Simulation summary

When HfV2 (Fd-3m) is measured, the volume is 16.54 Å³/atom (diffraction). At the SevenNet-l3i5 (machine-learned potential) level, C15 HfV2 shows a volume of 16.3 Å³ per atom.